Crystal	Symmetry	Case	Method	Remark	Result	experimental value
CoAu2CuSn2	Immm	-0.75% uniaxial strain along [100]	DFT (PBEsol)	not the ground state; without LO-TO splitting	top zone-centre optical mode 201 1/cm	-
Sn2CSi	R3m	-	r2SCAN meta-GGA	-	atomic volume 19.5 Å³/atom	-
BiSbSSe2	P3m1	-	optPBE-vdW	-	orientationally averaged effective hole mass (harmonic average) 0.362 mₑ; G_Hill 13.78 GPa; Young's modulus E in the Hill approximation 35.56 GPa; elastic stiffness coefficient c11 74.73 GPa; elastic stiffness coefficient c12 23.03 GPa	-
SrCaPt2Mg	Imm2	-	r2SCAN meta-GGA	-	atomic volume 23.3 Å³/atom	-
Ga4BP5	R3m	-	r2SCAN meta-GGA	-	atomic volume 18.5 Å³/atom	-
HfPt4Se9Te	P3m1	-	r2SCAN+D3(BJ)	-	lowest Γ-point phonon frequency excluding acoustic modes (imaginary reported as negative) 16.73 1/cm	-
BaZnO2	Cmcm	-	PET-OMat-S (machine-learned potential)	-	average lattice thermal conductivity at 300 K 3.341 W/(m K); average lattice thermal conductivity of the isotopically pure crystal at 300 K 3.357 W/(m K)	-
NbPt3	Pm-3m	-0.5% biaxial strain in the (001) plane	BEEF-vdW	-	density of states within about 0.2 eV of the Fermi energy 1.443 states/eV per atom; avg. Fermi velocity vF 2.250 10⁵ m/s; strain energy per atom 0.754 meV/atom; average of the two in-plane principal stresses (tension taken as positive) -1.473 GPa	-
Zn3CdSe4	P-43m	-	DFT-LDA	doubtful: it includes the strain energy of another functional's geometry	alloy formation enthalpy from the F-43m parent compounds ZnSe and CdSe 12.10 meV/atom	-
Sr2PdSe	R-3m	-	GLLB-SC	-	computed minimum direct band gap 2.022 eV	-
tetradymite-type Bi2Se2Te	-	at 6 GPa	r2SCAN+rVV10	-	computed bandgap 0.71 eV	Bi2Se2Te (alloy, R-3m) at ambient pressure: band gap 0.25 eV (ARPES at 10-80 K)
Zr2Ta2Cu	I4/mmm	-	r2SCAN meta-GGA	-	density of states within about 0.2 eV of the Fermi energy 1.075 states/eV per atom; ħω_p (directional average) 4.656 eV; intraband plasma frequency ωp (E ∥ ab) 5.071 eV; free-carrier plasma energy in the c direction 3.689 eV; (ρλ)_avg over directions 9.717 10⁻¹⁶ Ω m²; ρλ perpendicular to the c-axis 8.068 10⁻¹⁶ Ω m²	-
rock-salt ZrN	Fm-3m	-1.5% uniaxial strain along [111]	DFT (PBEsol)	-	electrical resistivity at 300 K 11.1 μΩ-cm	unstrained ZrN (NaCl type, Fm-3m): resistivity 13.6 μΩ cm (298 K)
delta-Pd2Al3	P-3m1	-	DFT (PBEsol)	-	atomic volume 15.8 Å³/atom	-
Sr2PtAu	P4/mmm	-	HSE06 hybrid DFT	-	Debye temperature ΘD from the average sound velocity 173.6 K	-
Ba2SrAg	P4/mmm	-	rMS-RPBEl	-	computed bandgap 0.00 eV	-